Simulation summary

| Compound | Symmetry | System | Theory | Remark | Result | expt. |
|---|---|---|---|---|---|---|
| NaMgF3 | Pm-3m, no. 221 | - | HSE06@PBE | - | computed minimum direct band gap 8.739 eV | - |
| LiNiSeTe | R3m, no. 160 | at 12 gigapascals | PBEsol | doubtful | lattice parameter c 16.89 Å | - |
| Cs2O | R-3m, no. 166 | uniaxial strain ε = -1.5% along [1-100] | PBE | - | lattice parameter c 22.50 Å; crystal density 4.001 g/cm^3; ⟨d_NN⟩ 2.862 Å; shortest O nearest-neighbour distance 2.862 Å; maximum first-shell bond length around oxygen 2.900 Å; mean ε_trans 0.432 % | unstrained Cs2O (R-3m): a = 4.256, c = 18.99 Å (X-ray powder diffraction), density 4.65 g/cm³ |
| Tl2TeI6 | Fm-3m, no. 225 | - | r²SCAN | - | crystal density 5.600 g/cm^3; ⟨d_NN⟩ 3.188 Å; lattice parameter a 11.55 Å; avg. NN distance at the Tl site (12 neighbors) 4.082 Å | - |